strontium titanium tin oxide Sr2TiSnO6 (#87) by PBEsol -> mean atomic volume 12.5 Å³/atom
Fe-Ni compound Fe2Ni3 (#166) by r2SCAN (remark: doubtful: it includes the strain energy of another functional's geometry) -> ΔEf 0.01 eV/atom
half-Heusler LiCdAs, (110)-oriented surface, 4.5 Å thick film by HSE06 -> electron affinity (EA) 3.04 eV
scandium aluminum indium nitride Sc2AlIn3N6 (#12) by SevenNet-l3i5 (machine-learned potential) -> mean atomic volume 11.8 Å³/atom
α-quartz SiO2 (P3221), (0001) surface, 7.3 Å film by PBE+D3 -> calculated Eg (direct) 3.718 eV; vs experiment: bulk SiO2 (P42/mnm): optical gap 8.75 eV (single crystal, 290 K, optical absorption threshold)
Au-Ag compound Au5Ag, (110) surface slab, ~8 Å thick ({210} of the parent cubic lattice) by PBEsol -> mean density of states in a window of roughly ±0.2 eV centred on EF 0.307 states/eV per atom
yttrium scandium indium nitride Y2ScInN4 (#166) by LDA -> calculated Eg (direct) 1.379 eV
yttrium cadmium aluminum sulfide Y3CdAlS7 (#173) by PBEsol -> mean atomic volume 20.4 Å³/atom
sphalerite (zinc monosulfide) by Stillinger-Weber (force field) -> compression modulus 79 GPa; vs experiment: bulk modulus 76.9 GPa (sphalerite)
Co3Ni2Si10 (C2/m), (001) surface, 8.0 Å film by LDA -> mean density of states in a window of roughly ±0.2 eV centred on EF 0.490 states/eV per atom
Na12O4BrClI2 (#139) by MACE-MPA-0 (machine-learned potential) -> Hill shear modulus 23.57 GPa, Hill Young's modulus EH 56.37 GPa, maximum phonon frequency at Γ (simulation cell) 322.3 cm⁻¹, mixing energy relative to Na6O2BrI and Na6O2ClI in the P4/mmm structure 0.628 meV per atom
Mg3ZnO4 (P3m1) by LDA -> mean atomic volume 11.5 Å³/atom
hafnium niobium nitride HfNbN2 (#123) by RPBE (remark: doubtful) -> mean density of states in a window of roughly ±0.4 eV centred on EF 0.458 states/eV per atom
NaCl-type lithium fluoride, (001)-oriented surface, 9.8 Å thick film by LDA -> E_surf 0.49 J/m2; vs experiment: LiF (Fm-3m): surface energy 0.34 J/m² (experimental)
PdNiInSb (Pmn21), (100) surface, 5.5 Å film by r²SCAN+rVV10 -> WF 4.33 eV
rutile-type tungsten(IV) oxide, (100)-oriented surface, 10.0 Å thick film by r2SCAN -> WF 5.95 eV; vs experiment: WO2 (P21/c): work function 4.95 eV
Si3CGe2 (#156), neutral point defect V_Ge (site 1 of 2), 24-atom supercell, referenced to the pure elements by PBE (remark: doubtful: it includes the strain energy of another functional's geometry) -> defect formation energy 0.63 eV
cubic diindium trioxide, point defect Cd_In (site 2 of 2), 1 out of 16 by MS2 -> total spin moment per cell 1 μ_B, largest atomic spin magnetic moment 0.102 μ_B
Pd4Pt2Ge3 (Amm2) by PBEsol -> mean density of states in a window of roughly ±0.4 eV centred on EF 0.238 states/eV per atom
ordered Hf0.5Zr0.5O2 (#12), (100)-oriented surface, 5.9 Å thick film by PBE (remark: doubtful: the cells may differ in a second way, such as a distortion that only some of them made, so their differences needn't come from the stated change) -> calculated band gap Eg 4.06 eV
tantalum molybdenum sulfide TaMoS4 (#187), point defect As_S (next to 3 Ta), biaxial ε∥ = -1.2% on (0001), 6.25% As by LDA -> mean density of states in a window of roughly ±0.4 eV centred on EF 0.372 states/eV per atom
HfZrSi2O8 (I-4m2), Ti substituting for Si (site 1 of 2), 1 in 6 by PBEsol -> lattice parameter a 6.619 angstrom, lattice parameter c 6.039 angstrom, ⟨d⟩ from the doped site to its 4 NNs 1.775 angstrom, volume change per atom 2.031 %
MoSeTe (Pnma), sheet, 1 layer by PBE+D3(BJ) -> WF 4.57 eV
MgCd4SSe4 (#44), (100)-oriented surface, 6.4 Å thick film by PBE+D3 (remark: doubtful: it includes the strain energy of another functional's geometry) -> E_surf 0.60 J/m2